{"compound": "Al2Te3", "space_group": "Cmc21", "method": "DFT-HSE06", "theoretical direct gap Eg^dir [eV]": 2.60, "density ρ [g/cm³]": 4.42, "experiment": "Al2Te3 (defect wurtzite): density 4.5 g/cm³; Al2Te3 (hexagonal, P63mc): band gap 2.3 eV"}
{"compound": "In2CaAs2", "space_group": "P63/mmc", "method": "DFT-HSE06", "theoretical direct gap Eg^dir [eV]": 0.55, "theoretical energy gap including spin-orbit interaction [eV]": 0.53}
{"compound": "Al2SrS4", "space_group": "Cccm", "method": "HSEsol", "theoretical direct gap Eg^dir [eV]": 4.88, "theoretical energy gap including spin-orbit interaction [eV]": 4.84, "density ρ [g/cm³]": 2.80, "decomposition energy (negative if stable) [meV/atom]": 8}
{"compound": "Cs4PtSn9", "space_group": "I4mm", "method": "DFT-PBEsol", "theoretical direct gap Eg^dir [eV]": 1.55}
{"compound": "TlIn5GaO9F3", "space_group": "P1", "method": "DFT-HSE06", "theoretical direct gap Eg^dir [eV]": 2.51, "theoretical energy gap including spin-orbit interaction [eV]": 2.46}
{"compound": "MnSr2Si2O7 melilite", "method": "r²SCAN+U", "theoretical direct gap Eg^dir [eV]": 3.45}
{"compound": "Sn2RaO5", "space_group": "C2/c", "method": "DFT-HSE06", "theoretical direct gap Eg^dir [eV]": 2.93, "theoretical energy gap including spin-orbit interaction [eV]": 2.93, "density ρ [g/cm³]": 6.60, "decomposition energy (negative if stable) [meV/atom]": 20}
{"compound": "NaCs2SbBr6", "space_group": "Fm-3m", "method": "DFT-HSE06", "theoretical direct gap Eg^dir [eV]": 3.41, "theoretical energy gap including spin-orbit interaction [eV]": 3.08}
{"compound": "TiGeO4", "space_group": "I-4m2", "method": "DFT-r2SCAN", "theoretical direct gap Eg^dir [eV]": 3.06}
{"compound": "AgBaP", "space_group": "P63/mmc", "method": "DFT-HSE06", "theoretical direct gap Eg^dir [eV]": 1.18, "theoretical energy gap including spin-orbit interaction [eV]": 0.74}
{"compound": "SrSi4O9", "space_group": "Ama2", "method": "DFT-HSE06", "theoretical direct gap Eg^dir [eV]": 6.61, "density ρ [g/cm³]": 2.84, "decomposition energy (negative if stable) [meV/atom]": 47}
{"compound": "AlGeSe", "space_group": "R-3m", "method": "HSE06+D3", "theoretical direct gap Eg^dir [eV]": 1.48, "theoretical energy gap including spin-orbit interaction [eV]": 0.95, "density ρ [g/cm³]": 4.26, "decomposition energy (negative if stable) [meV/atom]": 13}
{"compound": "MgLu2SiO6", "space_group": "P21/c", "method": "DFT-HSE06", "theoretical direct gap Eg^dir [eV]": 7.71}
{"compound": "HgCaRb2F6", "space_group": "R3", "method": "DFT-HSE06", "theoretical direct gap Eg^dir [eV]": 5.25, "theoretical energy gap including spin-orbit interaction [eV]": 5.10}
{"compound": "SrCu2O2", "space_group": "I41/amd", "method": "DFT-HSE06", "theoretical direct gap Eg^dir [eV]": 3.12, "theoretical energy gap including spin-orbit interaction [eV]": 3.08, "experiment": "band gap 3.2 eV (p-type), optical gap 3.3 eV (tetragonal, direct, approximate)"}
{"compound": "SnGe2Si", "space_group": "I-42d", "method": "DFT-HSE06", "theoretical direct gap Eg^dir [eV]": 1.06, "theoretical energy gap including spin-orbit interaction [eV]": 0.87}
{"compound": "Sb2Te2S", "space_group": "R-3m", "method": "HSE06+D3", "theoretical direct gap Eg^dir [eV]": 0.14, "theoretical energy gap including spin-orbit interaction [eV]": 0.26, "density ρ [g/cm³]": 6.40, "decomposition energy (negative if stable) [meV/atom]": 3}
{"compound": "Be3MgTeSe3", "space_group": "Pmn21", "method": "DFT-HSE06", "theoretical direct gap Eg^dir [eV]": 3.81}
{"compound": "Cd6Si2As5I5", "space_group": "C2", "method": "DFT-HSE06", "theoretical direct gap Eg^dir [eV]": 1.83, "theoretical energy gap including spin-orbit interaction [eV]": 1.68}
{"compound": "Nb3InCa2O10", "space_group": "P21/m", "method": "DFT-HSE06", "theoretical direct gap Eg^dir [eV]": 1.51, "theoretical energy gap including spin-orbit interaction [eV]": 1.50}
{"compound": "ZnBeSi2As4", "space_group": "I-4", "method": "DFT-HSE06", "theoretical direct gap Eg^dir [eV]": 1.77, "theoretical energy gap including spin-orbit interaction [eV]": 1.66, "density ρ [g/cm³]": 4.42, "decomposition energy (negative if stable) [meV/atom]": 13}
{"compound": "ZnYCaSbO6", "space_group": "Pc", "method": "DFT-HSE06", "theoretical direct gap Eg^dir [eV]": 4.68, "theoretical energy gap including spin-orbit interaction [eV]": 4.68}
{"compound": "ordered SnTe0.25S0.75", "space_group": "R3", "method": "DFT-HSE06", "theoretical direct gap Eg^dir [eV]": 1.08}
{"compound": "Hg5Cd5Te2S8", "space_group": "I-4", "method": "DFT-HSE06", "theoretical direct gap Eg^dir [eV]": 0.97}
{"compound": "TiSnO3", "space_group": "P6322", "method": "DFT-HSE06", "theoretical direct gap Eg^dir [eV]": 2.28}
{"compound": "ordered Cd0.5Zn0.5Se", "space_group": "P-4m2", "method": "HSE06+D3", "theoretical direct gap Eg^dir [eV]": 1.91, "theoretical energy gap including spin-orbit interaction [eV]": 1.77, "density ρ [g/cm³]": 5.62, "decomposition energy (negative if stable) [meV/atom]": 13, "experiment": "Cd0.5Zn0.5Se (alloy, F-43m): band gap 2.1 eV (experimental value quoted from Adachi's 2009 compilation)"}
{"compound": "TiGeO3", "space_group": "R-3", "method": "DFT-HSE06", "theoretical direct gap Eg^dir [eV]": 2.54, "theoretical energy gap including spin-orbit interaction [eV]": 2.07}
{"compound": "GeTa2O6", "space_group": "C2/c", "method": "DFT-HSE06", "theoretical direct gap Eg^dir [eV]": 3.39}
{"compound": "Pd3K4Se2", "space_group": "P-3m1", "method": "DFT-HSE06", "theoretical direct gap Eg^dir [eV]": 0.53, "theoretical energy gap including spin-orbit interaction [eV]": 0.46}
{"compound": "pyrochlore AgSbO3", "method": "DFT-HSE06", "theoretical direct gap Eg^dir [eV]": 2.08, "experiment": "optical gap 2.3 eV (at room temperature, by spectroscopic ellipsometry, on a polished pressed pellet)"}
{"compound": "Sn2MgPbLi2O8", "space_group": "P43212", "method": "DFT-HSE06", "theoretical direct gap Eg^dir [eV]": 3.48}
{"compound": "Cd4ZnO5", "space_group": "Cmc21", "method": "DFT-HSE06", "theoretical direct gap Eg^dir [eV]": 0.98, "theoretical energy gap including spin-orbit interaction [eV]": 0.93, "experiment": "Cd0.8Zn0.2O (alloy, Fm-3m): optical gap 2.52 eV (film, Optical gap)"}